DFT results

HSE06 hybrid DFT run on La₃AgO₆ (P2/m, #10) finished: calculated band-gap energy = 2.39 eV
evGW@r²SCAN run on Zn2Si2As3P (C2) finished: calculated band-gap energy = 1.79 eV
MGGAC run on BaMgGa (P4/nmm, #129) finished: calculated band-gap energy = 0.00 eV
r2SCAN meta-GGA run on Hf₂Co₄Ga₃(010) surface (C2/m, #12), 4.3 Å slab finished: calculated band-gap energy = 0.00 eV
HSE06 hybrid DFT run on TaMo(110) surface (P4mm, #99), 4.5 Å slab finished: calculated band-gap energy = 0.00 eV
PBE0-1/3 run on CsRb₃OBr₂ (Immm, #71) finished: calculated band-gap energy = 2.80 eV
optPBE-vdW run on Cs₂KIrF₆(110) surface (Fm3̄m, #225), 12.8 Å slab finished: calculated band-gap energy = 1.42 eV
r2SCAN meta-GGA run on NbCoGe(112̄0) surface (P6₃mc, #186), 4.0 Å slab finished: calculated band-gap energy = 0.00 eV
HSE06 hybrid DFT run on HfZr₂MoC₄(112̄0) surface (R3m, #160), 4.8 Å slab finished: calculated band-gap energy = 0.00 eV
r²SCAN+SOC run on V₆Mo(100) surface (C2/m, #12), 13.3 Å slab finished: calculated band-gap energy = 0.00 eV
HSE06 hybrid DFT run on Pb₂SnSe₃(010) surface (Cmmm, #65), 9.1 Å slab finished: calculated band-gap energy = 0.75 eV; vs experimental value: Pb2SnSe3 (alloy, Fm-3m): band gap 0.1 eV (film, doped, 2 K, infrared Landau-level magneto-spectroscopy)
HISS run on LaPdCuSn₂ (P4/nmm, #129) finished: calculated band-gap energy = 0.00 eV
HSE06 hybrid DFT run on Ba₂ZnNAs(010) surface (P2₁/m, #11), 4.1 Å slab finished: calculated band-gap energy = 1.34 eV
DFT-LDA run on half-Heusler ScNiSb (F-43m), (110) surface, 8.5 Å film finished: calculated band-gap energy = 0.16 eV; vs experimental value: bulk ScNiSb (F-43m): band gap 0.38 eV (Arrhenius fit of resistivity)
GAM run on V₃Cu₂(001) surface (I4/mmm, #139), 6.9 Å slab finished: calculated band-gap energy = 0.00 eV
r2SCAN meta-GGA run on GeO₂ (Ibam, #72) finished: calculated band-gap energy = 3.91 eV; vs experimental value: GeO2 (rutile, P42/mnm): band gap 4.68 eV (10 K, optical absorption)
HSEsol run on Ca₄RhAg₃(101̄0) surface (R3̄m, #166), 5.8 Å slab finished: calculated band-gap energy = 0.00 eV
DFT (PBEsol) run on ordered HgSe₀.₄Te₀.₆(100) surface (I4̄m2, #119), 6.8 Å slab finished: calculated band-gap energy = 0.45 eV
r2SCAN meta-GGA run on Ti₃WRu₂ (P4/mmm, #123) finished: calculated band-gap energy = 0.00 eV
HSE06 hybrid DFT run on Ti₃MoCo₂(101) surface (P4/mmm, #123), 8.6 Å slab finished: calculated band-gap energy = 0.00 eV
TM run on Hf3Zr2S9Te (Cm) finished: calculated band-gap energy = 0.22 eV
HSE06 hybrid DFT run on ordered YSc₄Al₀.₅Ga₀.₅N₆ (Cm, #8) finished: calculated band-gap energy = 1.16 eV
PBEsol+SOC run on La₂Co₃Ir (R3̄m, #166) finished: calculated band-gap energy = 0.00 eV
HSE06 hybrid DFT run on Y₆SiTe₃Se₂ (C2/m, #12) finished: calculated band-gap energy = 0.00 eV
HSE06 hybrid DFT run on TaCo₂NiSi₅ (P3m1, #156) finished: calculated band-gap energy = 0.00 eV
HSE06 hybrid DFT run on SrMnTeO₆ (P312, #149) finished: calculated band-gap energy = 4.02 eV
HISS run on Sr₂Ga₂Ge(010) surface (C2/m, #12), 8.4 Å slab finished: calculated band-gap energy = 0.00 eV
optB88-vdW run on BaSrNCl (R3m, #160) finished: calculated band-gap energy = 1.58 eV
HSE06 hybrid DFT run on Y₂ZrIr₃ (P6₃/mmc, #194) finished: calculated band-gap energy = 0.00 eV
HSE03 run on FePt₅(101̄0) surface (P6̄2m, #189), 12.4 Å slab finished: calculated band-gap energy = 0.00 eV
r2SCAN meta-GGA run on ordered LaSe₀.₇₅S₁.₂₅ (P1, #1) finished: calculated band-gap energy = 0.61 eV
TASK run on LiNd₂O₃H (Immm, #71) finished: calculated band-gap energy = 0.30 eV